Calculated properties

Ta2K3AsO9 (No. 164) / optB88-vdW / volume 12.1 Å³ per atom
Mo3NbHf2 (No. 166) / PET-OMAD-S (machine-learned potential) / volume 18.0 Å³ per atom
cubic CaF2 / rSCAN / volume 13.3 Å³ per atom [measured: volume = 13.58 Å³/atom (diffraction)]
V4Mo (No. 2) / PBEsol / volume 13.4 Å³ per atom
Li2ZrO3 (Cmmm) / WC / volume 10.7 Å³ per atom
TiZr2 (No. 139) / PBEsol / volume 20.2 Å³ per atom
YAg4In (F-43m) / SCAN+rVV10 / volume 19.5 Å³ per atom
Sn2Au2LaBa (No. 12) / PBEsol / volume 27.6 Å³ per atom
Cd2Cs2F4BrCl (No. 107) / SevenNet-0 (machine-learned potential) / volume 27.4 Å³ per atom
SrO2 (No. 63), uniaxial [001] strain of +2.25% / TM (remark: doubtful: it relaxed to a cell whose proportions differ from the given one's by over 8%) / volume 17.4 Å³ per atom [measured: unstrained SrO2 (I4/mmm): volume = 13.76 Å³/atom (diffraction)]
NiLaAs (No. 109) / r2SCAN / volume 20.5 Å³ per atom
InScS2 (No. 166) / PET-MAD-S 1.6+D3(BJ) (machine-learned potential) / volume 22.4 Å³ per atom